1. Hf₂RuRh (P4/mmm, #123), (1 1 0) facet, 4.5 Å thick layer: DFT-r2SCAN computed E_g 0.0 eV
2. Hf5Sn3 (P63/mcm): r2SCAN+rVV10 D(E) averaged from about 0.4 eV below to about 0.4 eV above E_F 0.542 states/eV per atom
3. Pd₃In (Pm-3m, #221), Sr(In) defect, 1-in-8 replacement: DFT-r2SCAN unit cell dimension a 4.024 Å, avg. dopant–NN distance (12 neighbors) 2.935 Å, change in average atomic volume 1.875 %
4. Y₃PdZn₂ (P4/mmm, #123), (1 1 0) facet, 5.0 Å thick layer: DFT-PBEsol specific surface energy 1.2 J m-2
5. CoCu₄Al₂ (R-3m, #166): DFT-r2SCAN unit cell dimension a 2.640 Å, c lattice constant 42.53 Å
6. PdF4 (I41md), Ir substituting for Pd, 1 in 8: SOGGA M_tot per cell 1.001 Bohr magnetons, maximum spin magnetic moment on a single atom 0.695 Bohr magnetons
7. HgZn₂Te₃ (Cm, #8), neutral V(Hg) defect (site 1 of 2), 36-atom supercell: DFT-HSE06 (remark: doubtful: the k-mesh, or the interpolation on it, may be too coarse) computed widest gap in the density of states around E_F 1.116 eV, M_tot per cell 2 Bohr magnetons, maximum spin magnetic moment on a single atom 0.188 Bohr magnetons
8. MgLa₂Zn₃Al₄ (P-4m2, #115), neutral V(Al) defect (site 3 of 3), 30-atom supercell: DFT-PBEsol D(E) averaged from about 0.4 eV below to about 0.4 eV above E_F 0.442 states/eV per atom
9. La4AuBr5 (C2/m): DFT-r2SCAN D(E) averaged from about 0.2 eV below to about 0.2 eV above E_F 0.498 states/eV per atom
10. Nb₆CN₂ (P-31m, #162), (10-10) facet, 13.8 Å thick layer: DFT-HSE06 computed E_g 0.0 eV
11. CeRu₄P₁₂ (Im-3, #204), neutral V(P) defect, 34-atom cell, chemical potentials of the pure elements: PET-OMat-S+D3(BJ) (machine-learned potential) formation energy E_f 3.7 eV
12. Mn₂Fe₃Al₃ (Immm, #71), (0 1 0) facet, 9.9 Å thick layer: DFT-PBEsol (remark: doubtful) D(E) averaged from about 0.2 eV below to about 0.2 eV above E_F 0.895 states/eV per atom, spin polarization near E_F -17.57 %, maximum spin magnetic moment on a single atom 1.900 Bohr magnetons
13. Mg₄ZrAg₅ (P4/mmm, #123), (1 1 0) facet, 4.5 Å thick layer: DFT-PBEsol specific surface energy 1.1 J m-2
14. MgHf₂Ir₃ (P4/mmm, #123): MACE-MPA-0 (machine-learned potential) (remark: doubtful: it relaxed to a cell whose proportions differ from the given one's by over 8%) single-crystal elastic constant C44 71.77 GPa, Poisson's ratio (Hill) 0.401
15. OsCl₄ (Cmmm, #65), Bi(Os) defect, 1-in-6 replacement: rVV10 M_tot per cell 3 Bohr magnetons, maximum spin magnetic moment on a single atom 1.285 Bohr magnetons
16. stishovite (SiO₂), Ir(Si) defect, 1-in-16 replacement: DFT-HSE06 computed widest gap in the density of states around E_F 3.571 eV, computed HOMO-LUMO energy gap ΔE_HL 1.788 eV, M_tot per cell 1 Bohr magnetons, maximum spin magnetic moment on a single atom 0.556 Bohr magnetons [measured: undoped SiO2 (P42/mnm): optical gap 8.75 eV (single crystal, 290 K, optical absorption threshold)]
17. zircon-type LaVO₄, H(O) defect, x_H = 3.12%: DD-r2SCANH computed widest gap in the density of states around E_F 3.702 eV, computed HOMO-LUMO energy gap ΔE_HL 3.702 eV, M_tot per cell 1 Bohr magnetons, maximum spin magnetic moment on a single atom 0.770 Bohr magnetons [measured: LaVO4 (P21/c): optical gap 3.4 eV (roughly, from a Tauc plot that assumes an indirect gap, at room temperature, by diffuse reflectance, on a polycrystal)]
18. Fe5Co3PtNi (P4mm), (110) surface, 7.7 Å film: DFT-PBEsol workfunction 5.0 eV
19. IrS₂O₈ (C2/m, #12): HSE06+D3(BJ) computed widest gap in the density of states around E_F 2.154 eV, computed HOMO-LUMO energy gap ΔE_HL 1.163 eV, maximum spin magnetic moment on a single atom 0.588 Bohr magnetons
20. CdIn2O4 (I41/amd), Li substituting for In, 1 in 8: DFT-r2SCAN M_tot per cell 2 Bohr magnetons, maximum spin magnetic moment on a single atom 0.260 Bohr magnetons
21. In₂AlGa₅Te₄S₄ (Cm, #8): r2SCAN+D3(BJ) computed E_g 0.2 eV
22. PdAu₉Ag₂ (P4/mmm, #123): DFT-r2SCAN D(E) averaged from about 0.4 eV below to about 0.4 eV above E_F 0.276 states/eV per atom
23. Pb₃CdSeTe₃ (Pmmm, #47): DFT-r2SCAN unit cell dimension a 4.453 Å, b 6.389 Å, c lattice constant 8.938 Å
24. Ir2Sn3 (C2/c), (010) surface, 12.0 Å film: DFT-PBEsol workfunction 4.3 eV